Simulation summary

| Crystal | Space group | Case | Method | Result | experiment |
|---|---|---|---|---|---|
| ScHfCo6B4 | Pmmm | (010) surface | DFT-r2SCAN | E_ads(N) from r2SCAN -1.25 eV | - |
| LiSi2BO6 | C2 | - | DFT-r2SCAN | crystal density 2.66 g/cm³; formation energy with respect to competing phases 36 meV per atom; crystal binding energy relative to isolated atoms 6.23 eV/atom | - |
| (110) GaAl3Ge4As4O24 surface | Cmm2, No. 35 | - | r²SCAN+rVV10 | E_vac − E_VBM (semilocal DFT) 8.61 eV; CBM depth below vacuum (semi-local functional) 6.10 eV | - |
| Mg26BeO27 | Fm-3m, No. 225 | - | r²SCAN+rVV10 | volume per atom 9 Å³/atom | - |
| ScSbO3 | R-3 | - | r²SCAN+rVV10 | volume per atom 16 Å³/atom | - |
| Ag2HfTeO6 | P-31c | - | DFT-r2SCAN | volume per atom 14 Å³/atom | - |
| Mg9Zn2As4Te5 | R-3m, No. 166 | - | r²SCAN+rVV10, harmonic | lowest zone-center optical phonon frequency from r2SCAN (imaginary modes shown as negative) 25 1/cm; r2SCAN wavenumber of the highest optical mode at Γ excluding the non-analytical term 312 1/cm; softest cell-doubling zone-boundary phonon in r2SCAN (imaginary frequencies given as negative) 12 1/cm; largest-magnitude imaginary frequency in the r2SCAN phonon spectrum (shown as negative, 0 if none) 0 1/cm; highest phonon frequency calculated with r2SCAN 324 1/cm; mean vibrational frequency from the r²SCAN functional 156 1/cm | - |
| MgSe | P63/mmc | - | DFT-HSE06 | theoretical E_g 2.9 eV | MgSe (zinc blende, F-43m): band gap 4.05 eV (300 K) |
| LiBO2 | I-42d | - | DFT-HSE06 | theoretical E_g 9.2 eV | LiBO2 (P21/c): optical gap 7.56 eV (vacuum-UV transmission cutoff) |
| TaFeB | P-62m, No. 189 | - | DFT-r2SCAN | max. atomic moment 1.64 μB; magnetization 0.12 T; absolute spin polarisation at the Fermi level 28 %; magnetic energy difference ΔE = E_other − E_FM (lowest-energy other order) -107 meV per magnetic atom | - |
| CsTi4Ru10Al4As2 | I4/mmm, No. 139 | - | DFT-r2SCAN | volume per atom 17 Å³/atom | - |
| MgSn2Sb2 | Cmc21 | - | r²SCAN+rVV10 | volume per atom 28 Å³/atom | - |